## rocksalt ScN (Fm3̄m)
DFT-PBE results
isotropic shear modulus μ (Hill approximation): 155.0 GPa
aggregate Young's modulus Y (VRH): 369.1 GPa
single-crystal elastic constant C11: 386.5 GPa
single-crystal elastic constant C12: 105.0 GPa
single-crystal elastic constant C44: 165.3 GPa
Voigt-Reuss-Hill Poisson ratio ν_VRH: 0.191

## ordered Si₁.₅Ge₁.₅N₄ (P6̄)
HSE06@PBE results
theoretical E_gap: 4.80 eV

## YScInN3 (Imm2)
DFT-PBEsol results
unit-cell parameter a: 3.305 angstrom
b: 4.685 angstrom
lattice parameter c: 9.806 angstrom
calculated density: 6.358 g/cm³
average nearest-neighbour interatomic distance: 2.282 angstrom
shortest bond length from Y to its first coordination sphere: 2.344 angstrom

## TaSiCSn (P3m1), at 10 GPa
WC results
D(E) averaged from about 0.4 eV below to about 0.4 eV above E_F: 0.670 states/eV per atom

## ordered W₀.₇₅Mo₀.₂₅O₃ (P4), -1.2% biaxial strain in the (100) plane
PET-MAD-S 1.6 (machine-learned potential) results
elastic strain energy: 2.125 meV per atom
average in-plane stress (tensile positive): -2.098 GPa

## Co₃Na₃TeO₈ (C2/m)
PBE+U results
unit-cell parameter a: 10.65 angstrom
b: 6.228 angstrom
lattice parameter c: 6.576 angstrom
angle between the a and c axes of the conventional cell: 123.0 °

## CuVBr₂F (P2/m)
HSEsol results
theoretical E_gap: 1.95 eV

## Hf3Ti2Ge3 (P63/mcm)
PET-OMat-S (machine-learned potential) results
remark: without LO-TO splitting
highest optical phonon frequency at Γ: 319 cm^-1

## paraelectric CsH₂PO₄, +1.5% biaxial strain in the (001) plane
DFT-PBE results
unit-cell parameter a: 5.028 angstrom
b: 6.548 angstrom
lattice parameter c: 7.915 angstrom
calculated density: 3.054 g/cm³
average nearest-neighbour interatomic distance: 1.486 angstrom
shortest bond length from O to its first coordination sphere: 1.014 angstrom
observed: CsH2PO4 (P21/m): a = 7.912, b = 6.383, c = 4.882 Å (295 K, on the paper's own axes); unstrained CsH2PO4 (monoclinic, P21/m): density = 3.2 g/cm³

## Hg₂PI (R3m), -1.2% uniaxial strain along [11-20]
PBE+D3(BJ) results
remark: doubtful
D(E) averaged from about 0.2 eV below to about 0.2 eV above E_F: 0.051 states/eV per atom

## ordered SnS₁.₅Te₀.₅ (R3̄m), +2% uniaxial strain along [11-20]
PBE+D3(BJ) results
remark: doubtful: the gap is so narrow that the bands may be crossed or inverted
theoretical minimum direct band gap: 0.067 eV

## gamma-Si₃N₄, -0.8% biaxial strain in the (001) plane
GFN1-xTB (tight binding) results
mean atomic volume: 8.9 Å³/atom
observed: unstrained Si3N4 (P63/m): volume = 10.40 Å³/atom (295 K, diffraction)